NiO2 (nickel oxide) [Pnma] was studied in DFT-r2SCAN, where its shear modulus equals 98 GPa and its Young's modulus equals 247 GPa. Within DFT-r2SCAN, Ta3Ti4C4N3 [R-3m] is found to have a shear modulus of 211 GPa and a Young's modulus of 514 GPa. Within r²SCAN+rVV10, Os3AgB2 (osmium silver boride) [P-6m2] is found to have a shear modulus of 123 GPa and a Young's modulus of 322 GPa. Within DFT-r2SCAN, AgScO2 [P2/c] is found to have a shear modulus of 50 GPa and a Young's modulus of 133 GPa. Within DFT-r2SCAN, Cr2Os7C (chromium osmium carbide) [P-6m2] is found to have a shear modulus of 237 GPa and a Young's modulus of 579 GPa. Within DFT-r2SCAN, Cu13Al2SnS16 (copper aluminum tin sulfide) [Pmm2] is found to have a shear modulus of 27 GPa and a Young's modulus of 74 GPa. AlMoF6 [R32] was studied in r²SCAN+U+rVV10, where its shear modulus equals 40 GPa and its Young's modulus equals 94 GPa. Sc2Mg6N [P-31m] was studied in DFT-r2SCAN, where its shear modulus equals 30 GPa and its Young's modulus equals 77 GPa. Within DFT-r2SCAN, BaLa2Hf(BO3)4 [P-1] is found to have a shear modulus of 38 GPa and a Young's modulus of 102 GPa. Within DFT-r2SCAN, Cu3Sn intermetallic [P6_3/mmc] is found to have a shear modulus of 47 GPa and a Young's modulus of 126 GPa. When Cu3Sn (Pmmn) is measured, the shear modulus is 41.69 GPa (293 K, from Young's modulus and Poisson's ratio measured in compression). When Cu3Sn (phase not stated) is measured, the Young's modulus is 141 GPa (intermetallic grain in 78Bi-14Cu-8Sn solder, nanoindentation). Within r²SCAN+rVV10, Ga8Te7Se5 [P1] is found to have a shear modulus of 22 GPa and a Young's modulus of 54 GPa. Tl2Si2O5 [Fm-3] was studied in DFT-r2SCAN, where its shear modulus equals 12 GPa and its Young's modulus equals 32 GPa. Zr2Se3 (zirconium selenide) [R-3c] was studied in DFT-r2SCAN, where its shear modulus equals 38 GPa and its Young's modulus equals 98 GPa. Within DFT-r2SCAN, K2Sc2Se3 (potassium scandium selenide) [R-3m] is found to have a shear modulus of 9 GPa and a Young's modulus of 24 GPa. Within DFT-r2SCAN, Ca2C12As [P-3m1] is found to have a shear modulus of 78 GPa and a Young's modulus of 191 GPa. GdAuTi2O6 (gadolinium gold titanium oxide) [Pmc2_1] was studied in DFT-r2SCAN, where its shear modulus equals 55 GPa and its Young's modulus equals 146 GPa. Within r²SCAN+rVV10, LiBeP (lithium beryllium phosphide) [P6_3mc] is found to have a shear modulus of 67 GPa and a Young's modulus of 158 GPa. MgPb4SeS4 [P3m1] was studied in r²SCAN+rVV10, where its shear modulus equals 21 GPa and its Young's modulus equals 55 GPa. WO3 [P2] was studied in DFT-r2SCAN, where its shear modulus equals 51 GPa and its Young's modulus equals 136 GPa. Within DFT-r2SCAN, Ca2Hg2ZrTi3O12 [P21/c] is found to have a shear modulus of 97 GPa and a Young's modulus of 248 GPa. BaAl2Ge2 (barium aluminum germanide) [I4/mmm] was studied in DFT-PBEsol, where its shear modulus equals 26 GPa and its Young's modulus equals 67 GPa. Pt6SbAsTe2 [P21/m] was studied in r²SCAN+D4, where its shear modulus equals 29 GPa and its Young's modulus equals 78 GPa. Within DFT-r2SCAN, AgZn2GaSe4 (silver zinc gallium selenide) [I-42m] is found to have a shear modulus of 24 GPa and a Young's modulus of 63 GPa. Within DFT-r2SCAN, Tc3N2 [R-3m] is found to have a shear modulus of 176 GPa and a Young's modulus of 456 GPa. Within r²SCAN+rVV10, Cs2AgNbTe4 (cesium silver niobium telluride) [Fddd] is found to have a shear modulus of 5 GPa and a Young's modulus of 14 GPa. CdSe2 (cadmium selenide) [Pnnm] was studied in r²SCAN+rVV10, where its shear modulus equals 17 GPa and its Young's modulus equals 47 GPa. Within r²SCAN+rVV10, Ba8PtTe5 (barium platinum telluride) [R-3m] is found to have a shear modulus of 10 GPa and a Young's modulus of 26 GPa. ZnB2Se4 [I-42m] was studied in r²SCAN+rVV10, where its shear modulus equals 40 GPa and its Young's modulus equals 101 GPa. LiAlGe6 [P-1] was studied in r²SCAN+rVV10, where its shear modulus equals 50 GPa and its Young's modulus equals 121 GPa. Within DFT-r2SCAN, SiS2 [I-43m] is found to have a shear modulus of 15 GPa and a Young's modulus of 36 GPa. Zr6CN5 [P-31m] was studied in DFT-r2SCAN, where its shear modulus equals 151 GPa and its Young's modulus equals 378 GPa. SnO2 (tin oxide) [Pbcn] was studied in DFT-r2SCAN, where its shear modulus equals 96 GPa and its Young's modulus equals 248 GPa. Experimentally, SnO2 (P42/mnm) has a shear modulus of 101.8 GPa (single crystal, average of measured elastic constants) and a Young's modulus of 263 GPa (298 K).